DFT results

Compound	Symmetry	Case	Method	Remark	Result	measured
hexagonal InAlO3	P63/mmc, hexagonal	-	PBEsol	without LO-TO splitting	highest zone-center phonon 760 cm-1	-
half-Heusler ScPdSb	F-43m	-	HSE06	-	computed band gap 0.47 eV	band gap = 0.23 eV
IrCuAl4	P4/mmm	-	WC	-	computed band gap 0.00 eV	-
Sr2CoWO6	Fm-3m	-	PBEsol	-	lattice constant a 7.861 Å; density 7.029 g/cm³; mean distance to the nearest neighbour 2.100 Å	-
GeBiGaTe4	I-4m2	-	PBE	-	lattice constant a 6.099 Å; lattice constant c 11.71 Å; density 6.571 g/cm³; mean distance to the nearest neighbour 2.965 Å	-
Fe3CoNi2	P3m1	-	BLYP	-	density of states within about 0.2 eV of the Fermi level 1.289 states/eV per atom; spin polarisation near the Fermi level -0.76 %; largest spin moment on one atom 2.292 μB	-
trigonal ordered Mg0.25Cd0.25Zn0.5O	P3m1, trigonal	-	mBJ	-	electron effective mass 0.43 m_e	-
wurtzite InN	P63mc, hexagonal	-	PBEsol	-	lattice constant a 3.531 Å; lattice constant c 5.704 Å; density 6.947 g/cm³; mean distance to the nearest neighbour 2.152 Å; shortest distance from N to its first shell of neighbours 2.152 Å; longest distance from N to its first shell of neighbours 2.161 Å	a = 3.53, c = 5.69 Å, density = 6.88 g/cm³
tetragonal SrPbAl4Te8	P422, tetragonal	-	PET-MAD-S 1.6 (machine-learned potential)	-	formation energy -0.79 eV/atom	-
Y2InN3	Immm	-	MS2	-	electron effective mass 0.39 m_e	-
Na2CoSnO4	C2/m	+2% biaxial strain in the (001) plane, other dimensions held	r2SCAN	doubtful	hole mass (harmonic mean over directions) 7.460 m_e	-
trigonal ordered Sn0.125Si0.875	P3m1, trigonal	(0001)-plane biaxial strain: -1%	r2SCAN	-	volume 21.4 Å³/atom	-
tetragonal SrAl2PbO6	P4/mmm, tetragonal	-	SevenNet-l3i5 (machine-learned potential)	-	formation energy -2.21 eV/atom	-
rhombohedral ZnZrSb2	R3m, rhombohedral	-	PET-OMAD-S (machine-learned potential)	without LO-TO splitting	highest zone-center phonon 220 cm-1	-
cubic HfPtSi	F-43m, cubic	-	r2SCAN	-	bulk modulus 177 GPa	-
cubic perovskite LiSrH3	-	-	PBEsol	-	lattice constant a 3.755 Å; density 3.062 g/cm³; mean distance to the nearest neighbour 2.033 Å	a = 3.833 Å (inverse cubic perovskite, 298 K, XRD), density = 2.877 g/cm³ (perovskite, X-ray powder diffraction)
AlB2-type HoB2	-	-	r2SCAN	doubtful	density of states within about 0.2 eV of the Fermi level 0.310 states/eV per atom; spin polarisation near the Fermi level -6.74 %	-
monoclinic FeCo2Ni3	P2/m, monoclinic	-	MACE-MPA-0 (machine-learned potential)	without LO-TO splitting	highest zone-center phonon 264 cm-1	-
cubic Mn3IrN	Pm-3m, cubic	+1% (001) biaxial strain, out-of-plane dimension fixed	PBE	doubtful	density of states within about 0.2 eV of the Fermi level 1.362 states/eV per atom; energy relative to the unstrained cell 5.734 meV/atom; mean in-plane stress, positive in tension 7.271 GPa	-
orthorhombic Rb2Cu3S4	Fmmm, orthorhombic	-	r2SCAN	-	volume 24.0 Å³/atom	-
orthorhombic TaReMoP3	Amm2, orthorhombic	-	r2SCAN	-	density of states within about 0.2 eV of the Fermi level 0.370 states/eV per atom	-
cubic ordered Ba0.5Sr0.5ZrO3	Fm-3m, cubic	-	PBEsol	-	electron effective mass 0.49 m_e	-
hexagonal Mg4PBr5	P-62m, hexagonal	-	PET-OMAD-S (machine-learned potential)	-	lowest optical phonon at the zone centre (negative if imaginary) 41.28 cm⁻¹	-
CrMnPBi	P3m1	-	PBEsol	-	magnetic moment 1.20 μB/atom	-
hcp La	P63/mmc	-0.8% biaxial strain in the (0001) plane	r2SCAN	-	density of states within about 0.2 eV of the Fermi level 1.866 states/eV per atom; mean Fermi velocity 3.601 10⁵ m/s; energy relative to the unstrained cell 0.821 meV/atom; mean in-plane stress, positive in tension -0.404 GPa	-
lacunar spinel V4AlS8	F-43m, cubic	-	WC	doubtful: it includes the strain energy of another functional's geometry	formation energy -1.05 eV/atom	-
rhombohedral RbLaS2	R-3m, rhombohedral	(10-10)-plane biaxial strain: -2.4%	r2SCAN	without LO-TO splitting	highest zone-center phonon 249 cm-1	-
tetragonal CoAgAl2	P4/mmm, tetragonal	+1% strain applied along the [001] axis	r2SCAN	-	magnetic moment 0.15 μB/atom	-
orthorhombic Nb4CN3	Cmmm, orthorhombic	under +1.12% shear between [001] and [010]	r2SCAN+rVV10	-	density of states within about 0.2 eV of the Fermi level 0.377 states/eV per atom	-
3C-SiC	F-43m	-1.5% uniaxial strain along [001], other dimensions held	PET-OMAD-S (machine-learned potential)	without LO-TO splitting	highest zone-center phonon 798 cm-1	unstrained SiC (3C (zinc blende), F-43m): highest zone-centre phonon = 797.5 cm⁻¹ (292 K, FTIR reflectance)
tetragonal YSiGeNbO8	I-4m2, tetragonal	-	PBE	-	computed smallest direct gap 3.179 eV	-
trigonal PtNi3PbSi	P3m1, trigonal	-	SevenNet-l3i5 (machine-learned potential)	-	elastic constant C11 158.8 GPa; elastic constant C12 181.8 GPa; elastic constant C13 73.74 GPa; elastic constant C33 100.1 GPa; elastic constant C44 -7.02 GPa	-